Calculated properties

crystal & space group & case & theory & remark & result & expt. \\
\hline
NaAu3TiTe4 & P-43m, no. 215 & Se replacing Te (Se_Te), 25% Se & r2SCAN & - & computed width of the largest electronic gap close to E_F 0.777 eV; computed E_LUMO − E_HOMO 0.777 eV & - \\
rock-salt YN & Fm-3m, no. 225 & As replacing N (As_N), 1 in 27 & HSE06 & - & computed width of the largest electronic gap close to E_F 0.811 eV; computed E_LUMO − E_HOMO 0.811 eV & undoped YN (Fm-3m): band gap = 1.5 eV \\
Mg2Sn3ZnO6 & Pm, no. 6 & neutral Mg vacancy (V_Mg) (site 1 of 2), 24-atom cell & LDA & - & computed width of the largest electronic gap close to E_F 0.962 eV; computed E_LUMO − E_HOMO 0.000 eV & - \\
Mg3V2O8 & Cmce, no. 64 & As replacing O (As_O) (site 1 of 3), 1 in 16 & HSE06 & - & computed width of the largest electronic gap close to E_F 1.005 eV; computed E_LUMO − E_HOMO 0.987 eV; cell spin magnetic moment 1 Bohr magnetons; maximum site-projected spin moment 0.397 Bohr magnetons & undoped Mg3V2O8 (Cmce): optical gap = 3.85 eV (fundamental absorption boundary, optical absorption) \\
Cs2ThH2S4 & P-1 & - & HSE06 & - & computed width of the largest electronic gap close to E_F 3.620 eV; computed E_LUMO − E_HOMO 3.620 eV & - \\
wurtzite GaN & P63mc, no. 186 & Mo replacing Ga (Mo_Ga), 1 in 18 & optB86b-vdW & doubtful: the moment doesn't fit the electron count, so bands are partly filled on this k-mesh & computed width of the largest electronic gap close to E_F 2.036 eV; computed E_LUMO − E_HOMO 0.000 eV & undoped GaN (wurtzite, P63mc): band gap = 3.4 eV (at Γ) \\
In7GaP7Sb & Cm, no. 8 & neutral Ga antisite on the In site (Ga_In) (site 4 of 7), 32-atom cell & PBE0-1/3 & - & computed width of the largest electronic gap close to E_F 1.851 eV; computed E_LUMO − E_HOMO 1.851 eV & - \\
SnSSe & P3m1, no. 156 & neutral Se antisite on the S site (Se_S) (site 3 of 4), 36-atom cell & GW (G0W0 from PBE) & - & computed width of the largest electronic gap close to E_F 1.068 eV; computed E_LUMO − E_HOMO 1.068 eV & SnSSe (alloy, P-3m1): band gap = 1.59 eV (nanostructure, diffuse reflectance) \\
MgGeP2 & I-42d, no. 122 & Pb replacing Ge (Pb_Ge), 12.5% Pb & HISS+SOC & - & computed width of the largest electronic gap close to E_F 2.365 eV; computed E_LUMO − E_HOMO 2.365 eV & undoped MgGeP2 (sphalerite, F-43m): band gap = 2.0 eV \\
CdZn2O3 & I-4m2 & Ga substituting for Zn, 1 in 10 & r2SCAN & - & computed width of the largest electronic gap close to E_F 0.525 eV; computed E_LUMO − E_HOMO 0.000 eV & - \\
M'-LuTaO4 & - & Ce replacing Lu (Ce_Lu), 1 in 4 & r2SCAN & - & computed width of the largest electronic gap close to E_F 3.724 eV; computed E_LUMO − E_HOMO 0.627 eV & - \\
RbSbS2 & P-1, no. 2 & - & DD-r2SCANH & - & computed width of the largest electronic gap close to E_F 3.163 eV; computed E_LUMO − E_HOMO 3.163 eV & - \\